First-principles data

With PBEsol+DMFT, we obtain for cubic ordered Zr₀.₅Ti₀.₅Zn₂ (#216) (+1.5% biaxial strain parallel to (001)) a maximum long-time d-shell magnetic moment in the paramagnetic phase of 1.141 μ_B, a largest instantaneous d-shell magnetic moment of 1.980 μ_B and a QP mass enhancement of 1.689.
Calculations on cubic Mg₃NiO₄ (#221) (-3% axial strain in the [110] direction) with hybrid DFT (HSE06) yield a theoretical band-gap energy of 5.0 eV.
Calculations on orthorhombic AgAsSe (#62) with B1WC (remark: doubtful: the k-points may have missed a band edge, or a crossing of bands) yield a theoretical band-gap energy of 0.2 eV.
Calculations on tetragonal MnCo₂InGa₂ (#139) with DFT (PBEsol) yield a mean atomic volume of 13 A^3/atom.
With r²SCAN+D3(BJ)-ATM, we obtain for tetragonal AgGaGeSe₄ (#82) a mean atomic volume of 25 A^3/atom.
With MS1, we obtain for cubic AlPtCu₄ (#216) a formation energy from the elements of -0.2 eV/atom.
With HSE06+D3, we obtain for YSI (Pmmn) a theoretical E_g^dir of 3.670 eV.
Calculations on monoclinic PtCu₂Al (#10) with PET-OMAD-S (machine-learned potential) (remark: without LO-TO splitting) yield a highest optical phonon frequency at Γ of 330 cm^-1.
With MS2, we obtain for hexagonal ordered ZrSe₁.₅Te₀.₅ (#187) (constrained to the Nb₂Se₃Te lattice) a density of states within about 0.4 eV of the Fermi energy of 0.524 states/eV per atom.
With DFT (r2SCAN), we obtain for Na2TeCl2Br4 (I4/m) (remark: doubtful: it relaxed to a cell whose proportions differ from the given one's by over 8%) a mean atomic volume of 31 A^3/atom.
Calculations on triclinic KGaGeSeS₃ (#1) with DFT (PBEsol) yield a direction-averaged optical dielectric constant of 5.223 and an orientationally averaged refractive index in the long-wavelength limit of 2.285.
Calculations on tetragonal FeNi₃Al₄ (#123) (+1.2% biaxial strain parallel to (100)) with hybrid DFT (HSE06) yield a mean atomic volume of 12 A^3/atom.
Calculations on rhombohedral BaAgZn₂ (#166) with hybrid DFT (HSE06) yield a mean atomic volume of 27 A^3/atom.
With GFN1-xTB (tight binding), we obtain for tetragonal titanium disulphide (TiS₂) (#136) (at 4 GPa) (remark: doubtful: it relaxed to a cell whose proportions differ from the given one's by over 8%; without LO-TO splitting) a highest optical phonon frequency at Γ of 405 cm^-1.
Calculations on trigonal TiVI₆ (#162) with rVV10 (remark: not the ground state) yield a lowest zone-centre optic mode frequency (negative when imaginary) of 42.58 cm^-1.
Calculations on tetragonal Hf₄CuGa (#97) with DFT-LDA yield a density of states within about 0.2 eV of the Fermi energy of 1.023 states/eV per atom.
With MACE-MPA-0 (machine-learned potential), we obtain for tetragonal Y₆Pb₃O₂ (#139) a formation energy from the elements of -1.4 eV/atom.
With optB86b-vdW, we obtain for alpha-PbBiVO₅ (-1.5% axial strain in the [001] direction) a theoretical E_g^dir of 2.824 eV.
With r²SCAN+D3(BJ), we obtain for trigonal ZrPtSSe₃ (#156) (+0.75% biaxial strain parallel to (0001)) (remark: without LO-TO splitting) a highest optical phonon frequency at Γ of 314 cm^-1.
Calculations on cubic magnesium telluride (MgTe) (#225) with hybrid DFT (HSE06) yield a theoretical E_g^dir of 3.029 eV. Experiment gives MgTe (F-43m) a band gap of 3.6 eV.
With TM, we obtain for tetragonal InAl₂PAs₂ (#119) (-2% axial strain in the [110] direction) a mean atomic volume of 23 A^3/atom.
Calculations on trigonal Cs₃FI₂ (#164) with DFT (r2SCAN) yield a hole effective mass m_h* harmonically averaged over directions of 1.543 m₀.
Calculations on BaCa8As6 (R-3) (on the lattice of BaSr8As6) with DFT (PBEsol) yield an average distance from each atom to its closest neighbor of 3.078 Å and a Ca-site bond distance averaged over the first neighbor shell of 3.311 Å.
With DFT (PBEsol), we obtain for InB3N4 (P-43m) (remark: doubtful) a hole effective mass m_h* harmonically averaged over directions of 1.043 m₀.
Calculations on tetragonal Sc₂GaAlN₄ (#82) with SCAN yield a CBM effective mass of 1.82 m₀.
Calculations on TiSnTaSe6 (P3m1) (-1% biaxial strain in the (10-10) plane) with r²SCAN+D3(BJ) yield a c lattice constant of 18.32 Å, a mass density of 6.583 g/cm³, an average distance from each atom to its closest neighbor of 2.607 Å, a distance from tantalum to the closest atom in its first coordination shell of 2.611 Å, a maximum first-shell bond length around tantalum of 2.620 Å and an out-of-plane strain ε_⊥ for the (101̄0) orientation of 0.376 %.
With hybrid DFT (HSE06), we obtain for orthorhombic Ta₄W₄CuRu (#65) a density of states within about 0.4 eV of the Fermi energy of 0.352 states/eV per atom, a highest phonon frequency at q = 0 for the cell used in the calculation of 222.8 cm^-1 and a mixing energy relative to Ta₂W₂Ru and Ta₂W₂Cu in the I4/mmm structure of 4.924 meV per atom.
With DFT-LDA, we obtain for CdIn2GeN4 (I-42m) a mean atomic volume of 14 A^3/atom.
With DFT (r2SCAN), we obtain for monoclinic Ti₃VC₂Si₂ (#6) a resistivity ρ at 300 K of 37 μΩ cm.
With PBEsol+SOC, we obtain for tetragonal Ti₃FeRh₂ (#123) a theoretical band-gap energy of 0.0 eV.
With DFT (PBEsol), we obtain for tetragonal InAl₄PSb₄ (#82) a lowest zone-centre optic mode frequency (negative when imaginary) of 65.87 cm^-1, a direction-averaged optical dielectric constant of 12.35 and an orientationally averaged refractive index in the long-wavelength limit of 3.514.
Calculations on tetragonal LiSr₂BiO (#123) with SG4 (remark: without LO-TO splitting) yield a highest optical phonon frequency at Γ of 275 cm^-1.